First-principles data

## CdTe8Zn7 (R3m, #160), (0001) in-plane biaxial strain of +1%
GGA-PBE results
volume per atom: 30.8 Å³/atom

## Hg6SSe2Te3 (P3m1, #156)
PET-OMat-S (machine-learned potential) results
volume per atom: 33.2 Å³/atom

## AsLiMg (P4/nmm, #129)
PBE+D3(BJ) results
volume per atom: 16.6 Å³/atom

## GeSi2C2Sn (P3m1), +0.75% biaxial strain in the (0001) plane
PET-OMat-S (machine-learned potential) results
volume per atom: 16.0 Å³/atom

## InGa3Al2N6 (Cm), +0.5% biaxial strain in the (001) plane
GGA-PBE results
volume per atom: 12.1 Å³/atom

## Li7O6Sb (R3, #146)
PET-OMat-S (machine-learned potential) results
volume per atom: 9.5 Å³/atom
experiment: volume 9.05 Å³/atom (diffraction)

## AuCoCu2Sn4 (P3m1, #156), at 1.5 GPa
LDA results
volume per atom: 17.9 Å³/atom

## LaNi2SiZn (I4mm, #107)
GGA-PBEsol results
volume per atom: 16.4 Å³/atom

## Mo3Se2Te6W (P3m1, #156), (0001) in-plane biaxial strain of -1.2%
rVV10 results
volume per atom: 24.8 Å³/atom

## C15 Ir2Sc (Fd-3m, #227)
r²SCAN results
volume per atom: 16.6 Å³/atom
experiment: volume 16.53 Å³/atom (diffraction)

## ClHLi6S2 (C2, #5)
GGA-PBE results
volume per atom: 17.5 Å³/atom

## Al3As4In (R3m, #160)
SevenNet-l3i5 (machine-learned potential) results
volume per atom: 25.1 Å³/atom

## SrLaGaO4 (I4mm)
PET-OMat-S (machine-learned potential) results
volume per atom: 13.7 Å³/atom

## Bi2Te3 (R-3m, #166)
GFN1-xTB (tight binding) results
volume per atom: 30.3 Å³/atom
experiment: volume 33.95 Å³/atom (diffraction)

## Cd2SSe (P3m1, #156), P3m1-type order, 33% pairs of dissimilar atoms
MACE-MPA-0 (machine-learned potential) results
volume per atom: 28.2 Å³/atom

## Ga4InN6Y (P3m1, #156), (0001) in-plane biaxial strain of -0.5%
PET-OMat-S (machine-learned potential) results
volume per atom: 13.4 Å³/atom

## AsIn2P (P3m1, #156)
GFN1-xTB (tight binding) results
volume per atom: 27.2 Å³/atom

## Pb3Sn (P-4m2, #115)
GGA-PBE results
volume per atom: 42.1 Å³/atom

## Al2B3N5 (R3m, #160), under uniaxial strain of +1.5% in the [0001] direction
GGA-PBEsol results
volume per atom: 7.8 Å³/atom

## Co7Mn (P4/mmm, #123), (110) in-plane biaxial strain of +2%
GGA-PBE results
volume per atom: 11.6 Å³/atom

## Al2CuIr (Cmme, #67), (010) in-plane biaxial strain of -1.2%
PET-OMAD-S (machine-learned potential) results
volume per atom: 13.0 Å³/atom

## B1 ScSe, under uniaxial strain of +1.6% in the [111] direction
GGA-PBEsol results
volume per atom: 19.7 Å³/atom
experiment: unstrained ScSe (Fm-3m): volume 20.09 Å³/atom (diffraction)

## RuSn2 (I4/mcm)
SCAN results
volume per atom: 19.2 Å³/atom
experiment: volume 19.37 Å³/atom (diffraction)

## CHf3N2 (C2/m, #12), (001) in-plane biaxial strain of -1%
GGA-PBEsol results
volume per atom: 11.4 Å³/atom

## monoclinic Cu2S3Sn, (001) in-plane biaxial strain of -2.4%
WC results
volume per atom: 19.3 Å³/atom
experiment: unstrained Cu2S3Sn (Cc): volume 20.11 Å³/atom (diffraction)

## InLaN2 (P4/mmm, #123), at 3 GPa
r²SCAN results
volume per atom: 15.7 Å³/atom

## BaP2Pd2 (I4/mmm, #139), input structure in space group I4/mmm
r²SCAN results
volume per atom: 19.0 Å³/atom

## A15 GeMo3
SCAN results
volume per atom: 14.9 Å³/atom

## NbO4Ti (P-4m2, #115)
GGA-PBE results
volume per atom: 10.6 Å³/atom

## Si2Tc2Th (I4/mmm, #139), (001) in-plane biaxial strain of -0.8%
SevenNet-l3i5 (machine-learned potential) results
volume per atom: 17.9 Å³/atom

## BaHfO6SrZr (P2/m, #10), at 4 GPa
r²SCAN results
volume per atom: 14.0 Å³/atom

## BiNaSSe (I4_1md, #109), (110) in-plane biaxial strain of -0.5%
GGA-PBEsol results
volume per atom: 24.2 Å³/atom